formula, space group, system, measured, functional, remark, result
NiCu3, Pmm2, -, -, DFT-r2SCAN, -, ΔHf 0.04 eV per atom
TaNb3C2N2, P3m1, -, -, DFT-PBEsol, -, average DOS within approximately ±0.2 eV of the Fermi level 0.497 states/eV per atom
MnRuPt6, Fm-3m, -, -, DFT-r2SCAN, -, net spin moment 0.00 μ_B/atom
MnWCo3, Cc, -, -, DFT-PBEsol, -, average DOS within approximately ±0.2 eV of the Fermi level 1.129 states/eV per atom; spin polarisation near the Fermi level 21.16 %; largest atomic spin magnetic moment 2.223 μ_B
As8Te3, R-3m, ε_biax = -1.5% in the (0001) plane, -, rev-vdW-DF2, -, average DOS within approximately ±0.4 eV of the Fermi level 0.217 states/eV per atom; strain energy 3.781 meV atom⁻¹; mean in-plane stress σ∥ (positive = tensile) -1.528 GPa
C7H6Cl4N2O2, Cc, P = 2 GPa, "C7H6Cl4N2O2 (Cc) at ambient pressure: volume 13.28 Å³/atom (295 K, diffraction)", r²SCAN+D3(BJ), -, atomic volume 11.7 Å^3/atom
Li3AgAl4O8, R-3m, -, -, DFT-HSE06, doubtful: the cell is unstable against strain in DFT, C11 296.9 GPa; C12 80.60 GPa; C13 43.25 GPa; C33 443.8 GPa; C44 -11.86 GPa
TaNbN2, Imm2, "+2.4% biaxial strain in the (001) plane, other dimensions held", -, PET-MAD-S 1.6 (machine-learned potential), -, strain energy 25.80 meV atom⁻¹; mean in-plane stress σ∥ (positive = tensile) 15.33 GPa